Simulation summary

## orthorhombic VWN2 (Pmm2)
PET-OMAD-S (machine-learned potential) results
B0: 339 GPa

## trigonal Cd3Zn3S4Te2 (P3m1)
PBEsol results
B0: 59 GPa

## AuAgIn (P4/nmm)
PET-OMat-S (machine-learned potential) results
B0: 69 GPa

## monoclinic CaICl (C2/m)
HSE06+D3(BJ) results
B0: 18 GPa

## HfPt2Cu (P4/mmm)
MACE-MPA-0 (machine-learned potential) results
B0: 208 GPa

## HfCoCuSi2 (I-4m2)
MACE-MPA-0 (machine-learned potential) results
B0: 162 GPa

## orthorhombic Cs2InSb (Amm2)
PBEsol results
B0: 13 GPa

## rock-salt ZnO (Fm-3m)
PBEsol results
B0: 187 GPa
lab value: bulk modulus 194 GPa (powder, 300 K, high-pressure X-ray diffraction)

## orthorhombic Ga4PAs2Sb (Amm2)
PBEsol results
B0: 66 GPa

## monoclinic InAlSe3 (C2/m)
SevenNet-l3i5+D3(BJ) (machine-learned potential) results
B0: 25 GPa

## cubic MgHfPtZn (F-43m)
BEEF-vdW results
B0: 118 GPa

## TaNbV3 (Cm)
PBEsol results
B0: 192 GPa

## rhombohedral Mg2SiGeSe6 (R3)
PBEsol results
B0: 64 GPa

## monoclinic PbGeSi4 (Cm)
PET-OMat-S (machine-learned potential) results
B0: 65 GPa

## rhombohedral AgPbSeI (R3m)
PET-MAD-S 1.6 (machine-learned potential) results
B0: 37 GPa

## tetragonal SrMgPt2Al (I-4m2)
PBEsol results
B0: 92 GPa

## trigonal V2PdCuS4 (P-3m1)
PBEsol results
B0: 122 GPa

## rhombohedral CsYIn2I6 (R3)
MACE-MPA-0 (machine-learned potential) results
B0: 7 GPa

## orthorhombic Y4OS3 (Cmmm)
HSE06 results
B0: 105 GPa

## tetragonal MgZr2Ge (P4/mmm)
HSE06 results
B0: 98 GPa

## marcasite-type NiAs2
r2SCAN results
B0: 124 GPa

## orthorhombic Na3SbS2Se2 (Fmm2)
PET-OMAD-S (machine-learned potential) results
B0: 22 GPa

## trigonal Al3B3As4Sb2 (P3m1)
SevenNet-l3i5+D3(BJ) (machine-learned potential) results
B0: 74 GPa

## tetragonal MgYScPd2 (I-4m2)
PBEsol results
B0: 87 GPa